compound & symmetry & case & expt. & functional & remark & result \\
\hline
ScPb$_2$TaO$_6$ & P4/mmm & - & - & DFT-HSE06 & - & calculated E$_g$^dir 3.125 eV \\
SrNb$_2$S$_6$ & P-31m & - & - & DFT (LDA) & - & calculated E$_g$^dir 0.989 eV \\
SbICl$_6$ & P-42$_1$m & - & - & HSE06+D3 & - & calculated E$_g$^dir 1.444 eV \\
TiGeO$_4$ & Cmmm & keeping the ZrGeO$_4$ lattice & - & DFT-r2SCAN & - & calculated E$_g$^dir 1.295 eV \\
ordered HfS$_{0.5}$Se$_{1.5}$ & P3m1 & (0001)-plane biaxial strain: -1% & unstrained HfS0.5Se1.5 (alloy, P-3m1): band gap 1.35 eV (300 K, optical absorption edge) & GW (G0W0@PBE) & - & calculated E$_g$^dir 2.076 eV \\
WSBr$_4$ & P-1 & P = 1 GPa & - & GLLB-SC & - & calculated E$_g$^dir 2.321 eV \\
C$_7$H$_9$N & C2/c & P = 6 GPa & - & B1WC & - & calculated E$_g$^dir 4.653 eV \\
Li$_2$CdTe$_2$ & P2$_1$/m & - & - & DFT-HSE06 & - & calculated E$_g$^dir 1.354 eV \\
K$_2$CuAuCl$_6$ & I4/mmm & (001)-plane biaxial strain: +1.5% & - & DFT-PBEsol & doubtful: the gap is so narrow that the bands may be crossed or inverted & calculated E$_g$^dir 0.213 eV \\
AuAgS$_4$ & P2/c & (001)-plane biaxial strain: +3% & - & MGGAC & - & calculated E$_g$^dir 1.214 eV \\
CdSn$_4$Se$_5$ & I4/m & - & - & LAK & - & calculated E$_g$^dir 1.036 eV \\
RbAlBiH & R3m & - & - & DFT-r2SCAN & - & calculated E$_g$^dir 1.077 eV \\
wurtzite ZnS & P63mc & +1.2% shear strain between [1-100] and [11-20] & unstrained ZnS (2H, P63mc): band gap 3.91 eV (2 K, gap at Gamma); unstrained ZnS (P63mc): hole mass 1.4 m_e (along c, top) & DFT-HSE06 & - & calculated E$_g$^dir 3.334 eV; reciprocal of the direction-averaged inverse hole effective mass 0.441 m_0; E(ε) − E(0) 0.275 meV per atom; tangential stress 0.400 GPa \\
Na$_3$TeF & Pm-3m & (001)-plane biaxial strain: +1.5% & - & DFT-HSE06 & - & calculated E$_g$^dir 3.194 eV; reciprocal of the direction-averaged inverse hole effective mass 0.756 m_0; E(ε) − E(0) 1.818 meV per atom; direction-averaged in-plane stress σ$_{ip}$ (positive for tension) 0.947 GPa \\
SnSe$_2$ & Fd-3m & keeping the SnS$_2$ lattice & unstrained SnSe2 (CdI2 type, P-3m1): smallest direct gap 1.62 eV (single crystal, 300 K, forbidden direct transitions, optical absorption edge) & DFT-HSE06 & - & calculated E$_g$^dir 0.887 eV \\
β-cristobalite SiO$_2$ & I-42d & (100)-plane biaxial strain: -1.2% & unstrained SiO2 (P42/mnm): optical gap 8.75 eV (single crystal, 290 K, optical absorption threshold) & DD-r2SCANH & - & calculated E$_g$^dir 10.64 eV \\
AgCNSe & Pnnm & (010)-plane biaxial strain: -2.4% & - & DFT-HSE06 & - & calculated E$_g$^dir 3.143 eV \\
Hf$_2$GeSiO$_8$ & P-4m2 & (001)-plane biaxial strain: +0.5% & - & GW (G0W0@PBEsol) & - & calculated E$_g$^dir 5.388 eV \\
SeO$_2$ & Pmc2$_1$ & (010)-plane biaxial strain: -2% & - & DSH & - & calculated E$_g$^dir 6.836 eV; median optical transition energy E$_{med}$ 10.16 eV \\
C$_{12}$H$_{10}$Cl$_2$ZnN$_2$O$_4$ & P-1 & - & - & SCAN+rVV10 & - & calculated E$_g$^dir 2.958 eV \\
NaLiGaSbS$_4$ & P2/m & - & - & HLE17 & - & calculated E$_g$^dir 1.485 eV \\
C & Fd-3m & - & smallest direct gap 7.35 eV (diamond) & WC & - & calculated E$_g$^dir 5.572 eV \\
MgS & P3m1 & - & - & DFT-r2SCAN & - & calculated E$_g$^dir 4.139 eV \\
C$_8$H$_6$N$_2$O$_2$Se$_4$ & P-1 & - & - & r2SCANh & - & calculated E$_g$^dir 1.335 eV \\
Sb$_2$Se$_2$Te & R-3m & under uniaxial strain of -1% in the [11-20] direction & - & DD-RSH-CAM+SOC & - & calculated E$_g$^dir 0.519 eV \\
InBPSb & P3m1 & -3.6% uniaxial strain along [1-100], other dimensions held & - & Hartree-Fock & - & calculated E$_g$^dir 6.629 eV \\
γ-TaNO & - & [100]–[010] shear strain: +2.25% & unstrained TaNO (C2/m): smallest direct gap 2.59 eV (powder, optical) & DFT-HSE06 & doubtful: the k-points may have missed a band edge, or a crossing of bands & calculated E$_g$^dir 3.601 eV \\
NaF$_5$ & I4$_1$/amd & P = 20 GPa & - & DFT-r2SCAN & - & calculated E$_g$^dir 1.155 eV \\
n = 2 Ruddlesden–Popper Sr$_3$Ti$_2$O$_7$ & - & - & - & DD-RSH-CAM & - & calculated E$_g$^dir 4.969 eV \\
KBe$_2$F$_5$ & C2 & under uniaxial strain of -1% in the [001] direction & - & DFT-HSE06 & - & calculated E$_g$^dir 9.507 eV; E(ε) − E(0) 0.262 meV per atom; uniaxial tensile stress (negative in compression) -0.230 GPa \\
MgSn$_4$S$_5$ & I4/m & - & - & SOGGA & - & calculated E$_g$^dir 0.291 eV \\
GaAl$_3$BN$_5$ & R3m & - & - & HSEsol & - & calculated E$_g$^dir 4.582 eV \\